DFT results

| Compound | Space group | System | Method | Volume [Å³ per atom] | lab value |
|---|---|---|---|---|---|
| δ-hafnium nitride | - | - | DFT-LDA | 11 | volume = 11.53 Å³/atom (diffraction) |
| trigonal AlN2Y | #156 | at 3 GPa | PET-OMAD-S (machine-learned potential) | 14 | - |
| hexagonal AuO2Sc | #194 | - | revTPSS | 14 | - |
| fluorite-type barium fluoride | - | -2.4% uniaxial strain along [001] | vdW-DF | 20 | unstrained BaF2 (Fm-3m): volume = 19.86 Å³/atom (diffraction) |
| zinc blende cadmium selenide | - | at 4 GPa | PET-OMat-S (machine-learned potential) | 28 | CdSe (P63mc) at ambient pressure: volume = 28.05 Å³/atom (diffraction) |
| cubic Pb3Sr | #221 | - | DFT (PBEsol) | 30 | Pb3Sr (P4/mmm): volume = 30.84 Å³/atom (diffraction) |
| tetragonal Ge2PbSi | #115 | - | PET-OMAD-S (machine-learned potential) | 26 | - |
| rock salt rubidium hydride | #225 | - | PET-OMAD-S (machine-learned potential) | 26 | volume = 27.50 Å³/atom (diffraction) |